DFT results

Calculations on Cr36Al18C18O [P-6m2] (no spin) with r²SCAN yield a volume of 11 Å³/atom.

Calculations on ordered Mg$_{0.125}$Cd$_{0.875}$O [P3m1] with HSE yield a calculated E$_{gap}$ of 1.4 eV.

With HSE06 with spin-orbit coupling where it matters, averaged at 300 K, over all directions, we obtain for CuZn$_{2}$GaS$_{4}$ [I$\bar{4}$2m] an avg. m$_{h}$* at the HSE06 level of 0.95 mₑ.

With the study of doping limits (r²SCAN, against HSE06's band edges), we obtain for CuAlSnSe$_{4}$ [I$\bar{4}$] an n-type doping limit below the CBM of 0.52 eV and a p-type doping limit above the VBM of 0.35 eV.

Calculations on the orthorhombic calcium zirconium oxide (001) surface [Pnma] with r²SCAN+rVV10 yield a surface energy per unit area of 1.5 J m⁻².

Calculations on HgS$_{2}$O$_{7}$ [P2$_{1}$/c] with r²SCAN yield a modulus of elasticity in shear of 9 GPa and an E-modulus of 24 GPa.

With r²SCAN, we obtain for CaCu$_{6}$Ga$_{6}$ [Immm] a modulus of elasticity in shear of 62 GPa and an E-modulus of 157 GPa.

With r²SCAN, we obtain for the (112) surface of TmPtGa5 [P4/mmm] (remark: on (112), nearest to Pt) a r2SCAN activation energy for H$_{2}$ dissociation from the gas phase of 0.304 eV.

Calculations on Bi2SiO5 [Cmc21] with r²SCANh yield a magnetization M of 0.0 μB per atom.

With the study of a defect (r²SCAN, along one configuration coordinate), we obtain for Cr on Ge's site in Cu2GeO3 [Cc] a defect luminescence FWHM at room temperature of 0.28 eV and a defect Huang-Rhys factor S of 3.8.

Calculations on a (0001)-oriented surface of divanadium carbide (V$_{2}$C) [P$\bar{3}$m1] with r²SCAN+rVV10 yield a surface energy per unit area of 3.3 J m⁻².

With r²SCAN, we obtain for Ba$_{3}$ZnO$_{4}$ [R$\bar{3}$c] a mass density of 6.02 g/cm³, an energy relative to competing phases of 28 meV atom⁻¹ and a cohesive energy of the solid of 4.86 eV per atom.

Calculations on Cu$_{8}$PdB$_{8}$C$_{31}$N$_{32}$ [P1] with r²SCAN yield a B$_{0}$ of 58 GPa.

Calculations on Mg4ZnO5 [C2/m] with G0W0 from r²SCAN (with r²SCAN's spin-orbit coupling added) yield a calculated lowest direct G₀W₀ quasiparticle gap including SOC of 7.05 eV and a calculated ΔE$_{g}$ (direct minus fundamental, SOC-corrected G0W0) of 0.53 eV.

Calculations on GaSiO3 [I41/a] with r²SCAN+rVV10 (remark: with most of the surface rearranged) yield an average surface energy of the equilibrium crystal shape of 0.91 J m⁻², a percentage of total facet area from the dominant form in the equilibrium morphology of 44 %, a Wulff shape flatness of 1 and an elongation of the equilibrium morphology of 1.36.

Calculations on YMoO$_{3}$ [Pnma] with r²SCAN+U+rVV10, without spin-orbit coupling, averaged at 300 K, over all directions yield an avg. m$_{h}$* of 3.87 mₑ.

Calculations on KMgAs [P4/nmm] with r²SCAN yield a B$_{0}$ of 30 GPa.

With r²SCAN, we obtain for the Rb$_{3}$V$_{5}$O$_{14}$ (10$\bar{1}$0) surface [P31m] a surface energy per unit area of 0.5 J m⁻².

With r²SCAN, we obtain for Y$_{2}$ZnSi$_{3}$ [Imm2] a modulus of elasticity in shear of 65 GPa and an E-modulus of 159 GPa.

With r²SCAN, we obtain for RbNdW$_{2}$O$_{8}$ [C2/c] a modulus of elasticity in shear of 46 GPa and an E-modulus of 118 GPa.

With r²SCAN, we obtain for the (21-30) surface of MgRh3B2 [P6/mmm] a surface energy per unit area of 1.9 J m⁻².

Calculations on the BaPt$_{2}$S$_{3}$ (103) surface [P4$_{1}$2$_{1}$2] with r²SCAN yield a surface energy per unit area of 0.8 J m⁻².

Calculations on Zr$_{7}$NbPd$_{16}$Ga$_{8}$ [Fm$\bar{3}$m] with r²SCAN yield a formation energy from the elements of -0.7 eV per atom.

With r²SCAN+U, we obtain for SrCoP2O7 [P21/c] a volume of 13 Å³/atom. In experiments on it, the volume is 12.65 Å³/atom (diffraction).